First-principles data

formula, symmetry, theory, bulk modulus [GPa], measured
MgSnN2 (magnesium tin nitride), "Pmc21, No. 26", r²SCAN, 135, -
Rb2NaAsF6, "Fm-3m, No. 225", r²SCAN, 44, -
Mn2Fe3Al4, "I4/mmm, No. 139", r²SCAN, 120, -
CuAl2AsSe2, I-4m2, r²SCAN+rVV10, 76, -
Y2Co5B4, "Fmmm, No. 69", r²SCAN, 192, -
CuGeON, Pmc21, r²SCAN, 79, -
SrPd3Si, "P4/nmm, No. 129", r²SCAN, 106, -
α-aluminium trifluoride, -, r²SCAN, 47, "bulk modulus 53.06 GPa (powder, 295 K, diamond-anvil X-ray diffraction)"
TiNbAs, Pnma, r²SCAN, 167, -
SmPt2Si2, "P4/nmm, No. 129", r²SCAN, 165, -
half-Heusler LaPdBi, -, r²SCAN+rVV10, 80, -
KPF6, R-3, r²SCAN, 22, KPF6 (phase not stated): bulk modulus 15 GPa
normal spinel cobalt gallate, -, r²SCAN, 198, -
Li3SrCuN2, "I41md, No. 109", r²SCAN, 72, -
Mn3(AsO4)2 (manganese orthoarsenate), "P21/c, No. 14", r²SCAN+U, 80, -
LaO(O2), Cmcm, r²SCAN, 98, -
Hf3NbC4, "R-3m, No. 166", r²SCAN, 262, -
K2In7, "P-3m1, No. 164", r²SCAN, 29, -
B5H9 (pentaboron nonahydride), "I4mm, No. 107", r²SCAN, 4, -
La2Au17, "R-3m, No. 166", r²SCAN, 129, -
AgPtO2, P2/m, r²SCAN, 143, -
BiNb2O6, "C2/m, No. 12", r²SCAN, 126, -
GeIrO4, Cmmm, r²SCAN, 267, -
ZrVI6, "P-31m, No. 162", r²SCAN+D4, 11, -